Computed values

Within MACE-MPA-0 (machine-learned potential), tetragonal CaTiO3 (I4/mcm) is found to have a min. optical phonon freq. at Γ (imag. as negative) of -115.9 cm-1.
Y2PdGe (P2_1/m, monoclinic) was studied in DFT (PBEsol), where its N(E) within ~0.2 eV of E_F equals 0.431 states/eV per atom.
Within PBEsol+DMFT, C15 CaNi2 is found to have a maximum dynamically screened moment of a d shell in the paramagnetic state of 0.112 μB, a largest instantaneous d-electron local moment of 0.943 μB and a quasiparticle mass renormalisation of 1.532.
Within BLYP, BaCaIr3Rh (R-3m, rhombohedral) is found to have a calculated electronic band gap of 0.0 eV.
Fe7Ni (Pmmm, orthorhombic) was studied in OFR2, where its net magnetization equals 2.3 μB/atom.
BiNi2GaO6 (R3, rhombohedral) (under biaxial strain of -3.6% in the (11-20) plane, other dimensions fixed) was studied in HSE06 hybrid DFT, where its net magnetization equals 0.2 μB/atom.
Mg3TaO4 (Cmmm, orthorhombic) was studied in MACE-MPA-0 (machine-learned potential), where its volume equals 10 A^3/atom.
Li2InICl2 (I-42m, tetragonal) was studied in DFT (PBEsol) (remark: without LO-TO splitting), where its ω_max(Γ) equals 396 cm-1.
AlAsS4 (I-4, tetragonal) was studied in HISS+SOC, where its K_0 equals 23 GPa.
Within LC-ωPBE, Ge3Si3N8 (R3, rhombohedral) (-1.5% strain applied along the [0001] axis) is found to have a calculated electronic band gap of 10.6 eV.
PtNiAg2Al6 (Amm2, orthorhombic) was studied in AM05 (remark: doubtful: it includes the strain energy of another functional's geometry), where its formation energy from the elements equals -0.3 eV per atom.
SrZn4Ge3 (P4/mmm, tetragonal) was studied in MACE-MPA-0 (machine-learned potential), where its stiffness matrix element C44 equals 27.33 GPa, its ν (Hill average) equals 0.336, its aggregate compressional wave velocity V_P equals 3.721 km/s, its shear sound speed (polycrystalline) equals 1.850 km/s and its elastic-constant Debye temperature T_D equals 228.0 K.
Within HSE06+D3(BJ), C8H18N2O4 (C2/m, monoclinic) (remark: doubtful) is found to have a harmonic average of the effective mass of holes over crystal directions of 3.590 m_e.
Within PET-OMAD-S+D3(BJ) (machine-learned potential), C24H18N6 (P-1, triclinic) (at 0.5 gigapascals) is found to have a volume of 9 A^3/atom. Measurements on C24H18N6 (P-1) at ambient pressure find a volume of 10.20 Å³/atom (298 K, diffraction).
K2AcBiS4 (P2/m) was studied in PET-MAD-S 1.6 (machine-learned potential) (remark: without LO-TO splitting), where its ω_max(Γ) equals 235 cm-1.
WMoSe4 (Cmm2, orthorhombic) was studied in r2SCAN+rVV10, where its formation energy from the elements equals -0.7 eV per atom.
Within DFT (PBEsol), Sr2LuInTe4 (P2/m, monoclinic) is found to have a Voigt–Reuss–Hill shear modulus of 21.78 GPa, a VRH Young's modulus of 54.41 GPa, a ν (Hill average) of 0.249, an aggregate compressional wave velocity V_P of 3.274 km/s, a shear sound speed (polycrystalline) of 1.893 km/s and an elastic-constant Debye temperature T_D of 194.4 K.
Within MS-B86bl, Mn2FeGa (P4/mmm, tetragonal) is found to have a volume of 12 A^3/atom.
Within DFT (PBEsol), Fe5Co2Pd (I-4m2, tetragonal) (under biaxial strain of +1% in the (001) plane) is found to have a volume of 12 A^3/atom.
FeGa (Pm-3m, cubic) (in the AgGa lattice) was studied in DFT (PBEsol), where its N(E) within ~0.2 eV of E_F equals 1.459 states/eV per atom, its average Fermi velocity equals 2.738 10⁵ m/s, its spin polarisation near the Fermi level equals -74.57 % and its maximum local spin moment equals 2.664 μB.
Within vdW-DF3-opt2, SrCa2N2 (P-3m1, trigonal) is found to have a min. optical phonon freq. at Γ (imag. as negative) of 85.73 cm-1.
Within MACE-MPA-0 (machine-learned potential), alpha-B2O3 (P3121) (started as P3121) is found to have a volume of 10 A^3/atom. When B2O3 (P3121) is measured, the volume is 9.05 Å³/atom (diffraction).
HfNbGe2 (P-6m2) (at 5 GPa) was studied in DFT (PBEsol) (remark: doubtful), where its Im(ñ) at 589 nm equals 2.038.
Hf4WMn5 (P4/mmm, tetragonal) was studied in DFT (PBEsol), where its spin polarisation near the Fermi level equals -36.82 %, its Voigt–Reuss–Hill shear modulus equals 81.70 GPa, its VRH Young's modulus equals 215.0 GPa, its stiffness matrix element C11 equals 357.2 GPa, its stiffness matrix element C12 equals 121.9 GPa and its stiffness matrix element C13 equals 112.0 GPa.